- Ba<sub>2</sub>ZnCl<sub>6</sub> in P2<sub>1</sub>, #4: r2SCAN+rVV10 formation energy per atom -2.48 eV atom⁻¹
- Ba2CdTeO6 in Fm-3m, (110) surface, against: water: HSE06, with the vacuum from r2SCAN+rVV10 HSE06-calculated ionization energy (IE) 7.10 eV, E<sub>vac</sub> − E<sub>C</sub> (HSE06) 4.12 eV
- LaFeSi in P4/nmm, #129: DFT-r2SCAN magnetization M 0.00 μ_B/atom
- (100)-oriented LaRh<sub>2</sub>P<sub>2</sub> surface in P4/nmm, #129: learned potential, on a structure that it relaxed and DFT didn't hydrogen adatom adsorption energy E<sub>ad</sub> predicted by an ML potential on its own relaxed structure -0.41 eV, CH<sub>3</sub> adsorption energy from relaxation with a machine-learned potential 0.35 eV, hydrogen adsorption energy minus CH<sub>3</sub> adsorption energy, relaxed and evaluated with a machine-learning interatomic potential -0.76 eV
- SiO2: α-quartz with 1 O and 3 H added, and 1 Si removed, structure 31ae23: DFT-r2SCAN total energy change from the initial state -0.29 eV
- LaMo<sub>2</sub>Si<sub>2</sub>C in P4/mmm, #123: DFT-r2SCAN formation energy per atom -0.51 eV atom⁻¹
- pyrochlore Lu2Ge2O7 in Fd-3m: DFT-HSE06 computed energy gap 5.30 eV
- Cd<sub>4</sub>BeTe<sub>5</sub> in Imm2, #44: r2SCAN with spin-orbit coupling Rashba parameter at the conduction band minimum (r2SCAN) 0.12 eV Å, uniaxial spin fraction at the CB edge (r2SCAN) 93 %, overall weight of one spin axis in the CB-edge spin texture with the r2SCAN meta-GGA 93 %, valley splitting energy at the top of the valence band with the r2SCAN meta-GGA 0.000 meV
- La<sub>2</sub>Sb in I4/mmm, #139: DFT-PBE formation energy per atom -0.91 eV atom⁻¹; vs lab value: formation enthalpy = -1.015 eV/atom (300 K, direct-reaction isoperibol calorimetry)
- Y<sub>5</sub>I in P-3m1, #164: DFT-r2SCAN D<sub>calc</sub> 4.78 g/cm³, energy above the convex hull of competing phases 100 meV/atom, cohesive energy 3.91 eV atom⁻¹, DOS at the Fermi level 0.81 per eV per atom
- CsPt<sub>4</sub>P<sub>3</sub> in P4/mmm, #123: r2SCAN+rVV10 formation energy per atom -0.47 eV atom⁻¹
- ScGaTeO<sub>6</sub> in P312, #149: DFT-r2SCAN formation energy per atom -2.16 eV atom⁻¹